formula, symmetry, case, method, remark, theoretical Eg [eV], expt.
Co₃PdSi₄, "R3, No. 146", (10-10)-plane biaxial strain: +2%, PBEsol, -, 0.00, -
MgSnN₂ (magnesium tin nitride), "P3m1, No. 156", -, HSEsol, -, 0.54, "MgSnN2 (alloy, Fm-3m): band gap 2.3 eV"
Sc₃InN₄, "Cmmm, No. 65", +2% [001] uniaxial strain, r2SCAN, -, 1.11, -
PbCdSe₂, "P3m1, No. 156", -, HSE03, -, 1.42, -
PbTiCSn, "Pmm2, No. 25", -, PBE+D3(BJ), -, 0.00, -
AlNO₄, "I-4, No. 82", -, GW (G₀W₀@PBE), -, 8.90, -
HfNb₄C₂N₃, "R-3m, No. 166", -, PBEsol, -, 0.00, -
ZrSi5C4Ge2, Pmm2, -, PBEsol, -, 0.00, -
Ti₂SiGe₃, "C222, No. 21", (001)-plane biaxial strain: -2%, PBE, -, 0.00, -
NaInI₂O₆, "Pc, No. 7", (001)-plane biaxial strain: -0.75%, HSE06@PBE, -, 1.67, -
TaNbO₅, "Pmn2₁, No. 31", -1% [010] uniaxial strain, LDA, -, 1.82, -
beta-Zr₂N₂S, -, "[1-100], [11-20] shear strain component = +2.25%", HSE06@PBE, -, 1.64, "Zr2N2S (P63/mmc): optical gap 2.9 eV (film, nanostructure, 99 nm, ellipsometry)"
Mg₂HfSiO₆, "R3, No. 146", -, HSE06, -, 6.52, -
Fe₂PBi, "P-6m2, No. 187", pressurized to 2.5 GPa, PBEsol, -, 0.00, -
Cs₃BrI₂, "I4/mmm, No. 139", -, GW (G₀W₀@PBE), -, 6.17, -
Tl₄V₂O₇ (thallium pyrovanadate), "P-3m1, No. 164", +2% [1-100] uniaxial strain, HSEsol, -, 3.42, -
NaPd3, I4/mmm, +2% biaxial strain in the (001) plane, PBEsol, -, 0.00, -
BaCaSn₂O₆, "Imm2, No. 44", -, WC, -, 1.64, -
bcc strontium, -, (001)-plane biaxial strain: -0.8%, PBEsol+D3(BJ), -, 0.00, "unstrained Sr (fcc, Fm-3m): band gap 0 eV (a metal, no gap)"
BaPb₂Zr₃O₉, "Amm2, No. 38", -, HSE06@PBE, -, 4.51, -
YF3, Pm-3m, -, GW (G₀W₀@PBE), -, 10.74, -
NbW2Mo2, Fmmm, +2% biaxial strain in the (100) plane, PBEsol, -, 0.00, -
rutile HfO2, P42/mnm, -, GW (G₀W₀@PBE), -, 5.82, HfO2 (phase not stated): band gap 6.0 eV (gate dielectric)
rock-salt LaAs, Fm-3m, -, BLYP, doubtful: the gap is so narrow that the bands may be crossed or inverted, 0.11, -